Calculated properties

Calculations on molybdenum phosphide (MoP) in P-6m2 with TM yield a computed band gap of 0.0 eV. In the lab, it shows a band gap of 0 eV (a metal, no gap).
Calculations on InGa5AlSb7 in R3m with GAM yield a computed band gap of 0.0 eV.
Calculations on CsRbK4Te2H2 in I4/mmm with mTASK yield a computed band gap of 5.3 eV.
With GGA-PBEsol, we obtain for W3Te4 in P63/m (under uniaxial strain of -1.5% in the [1-100] direction) a computed band gap of 0.0 eV.
Calculations on WV3N4 in Pmm2 (cell parameters taken from WMo3N4) with optB88-vdW yield a computed band gap of 0.0 eV.
With DD-PBE0, we obtain for CdZnS2 in P3m1 (+1% (0001) biaxial strain) a computed band gap of 2.5 eV.
Calculations on MgZnO2 in Pmmn with HSE yield a computed band gap of 4.2 eV. In experiments on Mg0.5Zn0.5O (alloy), the band gap is 4.5 eV (film).
With HSE, we obtain for Ti2VMoN2 in Imm2 (-1% uniaxial strain along [001]) a computed band gap of 0.0 eV.
With r²SCAN, we obtain for La2YScO8 in Cm a computed band gap of 4.0 eV.
Calculations on LuSF in P4/nmm with GAM yield a computed band gap of 1.9 eV.
With GGA-PBEsol, we obtain for La3CSb in Pm-3m a computed band gap of 0.0 eV.
With r²SCAN, we obtain for iron disilicide (FeSi2) in Fm-3m (+3.6% biaxial strain in (001), no Poisson relaxation) a computed band gap of 0.0 eV. Experiment gives unstrained FeSi2 (Cmce) a band gap of 0.88 eV (thermal gap extrapolated to 0 K, intrinsic resistivity).
Calculations on tungstenite (tungsten disulfide) in P63/mmc ([0001], [11-20] shear strain component = +2.4%) with HSE06+D3(BJ) yield a computed band gap of 1.6 eV. Experimentally, unstrained WS2 (2H, P63/mmc) has a band gap of 1.4 eV (bulk, indirect).
With rVV10, we obtain for TaRh2 in Cmmm a computed band gap of 0.0 eV.
With HSE, we obtain for In7P6Sb in R3m ([1-100], [11-20] shear strain component = +3%) a computed band gap of 0.0 eV.
Calculations on HgPbSe in P3m1 (cell parameters taken from HgSnSe) with HSE yield a computed band gap of 0.0 eV.
Calculations on ZnP in P-1 with r²SCAN yield a computed band gap of 0.0 eV.
Calculations on YMg2SbO6 in R3 with HSE yield a computed band gap of 5.3 eV.
Calculations on Zr3NiAgCuAl3 in P-6 with HSE yield a computed band gap of 0.0 eV.
Calculations on HfZr2TiO8 in Pm with rev-vdW-DF2 yield a computed band gap of 3.3 eV.
Calculations on Cs2K2Mg4SbP3 in I4mm (cell parameters taken from Cs2K2Mg4SbAs3) with evGW0@PBEsol yield a computed band gap of 1.8 eV.
With LDA, we obtain for K2TlInCl8 in I-4 (under 3 GPa) a computed band gap of 2.4 eV.
With GGA-PBEsol, we obtain for LiGaSeS in I212121 a computed band gap of 2.5 eV.
With HSE, we obtain for zinc cyanamide (ZnCN2) in I-42d (uniaxial ε_[110] = -1.5%, ε⊥ = 0) a computed band gap of 4.9 eV. In the lab, unstrained ZnCN2 (I-42d) shows a band gap of 4.32 eV (indirect gap).
Calculations on Li2TlAsI6 in R-3 (under uniaxial strain of +2% in the [0001] direction) with r²SCAN yield a computed band gap of 2.2 eV.
Calculations on CsKRb2Mg4Bi4 in I4mm (cell parameters taken from CsKRb2Mg4Sb4) with HSE yield a computed band gap of 1.0 eV.
Calculations on Ba4BiAsO8 in Cmmm (under uniaxial strain of +0.75% in the [100] direction) with GGA-PBEsol yield a computed band gap of 1.4 eV.
Calculations on AgSbO2 in Pnma with DD-r²SCANH yield a computed band gap of 2.4 eV.
With GW (G0W0 from r²SCAN), we obtain for BaVPO6 in P312 a computed band gap of 3.2 eV.
With r²SCAN, we obtain for GeSiO4 in Cmmm a computed band gap of 4.0 eV.
With TASK, we obtain for Hg3Zn2Se2Te3 in Imm2 a computed band gap of 0.3 eV.
Calculations on CdZn3Se2Te2 in Cm (+3.6% biaxial strain in (001), no Poisson relaxation) with TM yield a computed band gap of 0.6 eV.